Simulation summary

Q: What does PBE0@PBE give for a 2D sheet of 2H β-GaSe (2 layers)?
A: The calculated band gap is 2.9 eV.
In experiments on GaSe (P63/mmc), the optical gap is 3.3 eV (nanostructure, 1 layer, cathodoluminescence).

Q: What does HSE give for the (0 1 0) surface plane of monoclinic ScCu$_2$InO$_4$ in No. 12 (6.4 Å film)?
A: The calculated band gap is 2.1 eV.

Q: What does PBE+D3(BJ) give for monoclinic ordered MgBr$_{0.5}$Cl$_{1.5}$ in No. 8?
A: The calculated band gap is 4.9 eV.

Q: What does HSE give for tetragonal Ba$_2$TiSnO$_6$ in No. 123 (remark: doubtful: the step to a band edge, which was taken from another method's bands, may not hold here)?
A: The calculated band gap is 4.1 eV.

Task: estimate the HSEsol result for a sheet of AgCuI2 in P21/m (2 layers).
Answer: calculated band gap 2.6 eV

Task: estimate the GGA-PBE result for the (1 1 0) surface plane of orthorhombic CoNiSi$_2$ in No. 25 (8.6 Å film).
Answer: calculated band gap 0.0 eV

Task: estimate the r2SCAN+SOC result for a (10-11)-oriented film of ThCu$_2$ (about 10 Å thick, with Au for the outermost Cu).
Answer: calculated band gap 0.0 eV

Task: estimate the PBE0 result for hexagonal ordered GaTe$_{0.5}$Se$_{0.5}$ in No. 187.
Answer: calculated band gap 1.5 eV
As measured, GaTe0.5Se0.5 (alloy, monoclinic, C2/m) has a band gap of 1.8 eV (nanostructure, photoluminescence).

Q: What does GGA-PBE give for tetragonal ordered Hf$_{0.5}$Ti$_{0.5}$O$_2$ in No. 88?
A: The calculated band gap is 3.2 eV.
When Hf0.5Ti0.5O2 (orthorhombic, Pbcn) is measured, the optical gap is 3.42 eV (film, annealed, indirect allowed transition, XPS Hf:Ti 0.38:0.62, optical absorption).

Task: estimate the GGA-PBEsol result for Al2PAs in Pmn21.
Answer: calculated band gap 1.2 eV

Q: What does BLYP give for monoclinic Ga$_4$Al$_2$SbP$_2$N$_3$ in No. 6?
A: The calculated band gap is 0.0 eV.

Q: What does r²SCAN give for monoclinic ordered InTe$_{0.25}$Se$_{0.5}$S$_{0.25}$ in No. 8?
A: The calculated band gap is 0.8 eV.

Task: estimate the PBE+D4 result for the (0 1 0) surface plane of orthorhombic Ga$_3$PAs$_2$ in No. 44 (18.0 Å film).
Answer: calculated band gap 1.0 eV

Task: estimate the GGA-PBEsol result for a (101)-oriented film of CaCo$_2$As$_2$ (about 7 Å thick (on the ordered crystal's own axes), with Sb for the outermost As).
Answer: calculated band gap 0.0 eV

Q: What does GGA-PBEsol give for the (0 1 0) surface plane of orthorhombic MgZn$_2$SeTe$_2$ in No. 44 (8.6 Å film)?
A: The calculated band gap is 1.5 eV.

Q: What does r²SCAN give for a 2D sheet of tetradymite (Bi$_2$Te$_2$S) in No. 166 (1 layer)?
A: The calculated band gap is 1.2 eV.
When bulk Bi2Te2S (R-3m) is measured, the band gap is 0.22 eV (polycrystal, from the Seebeck coefficient against temperature).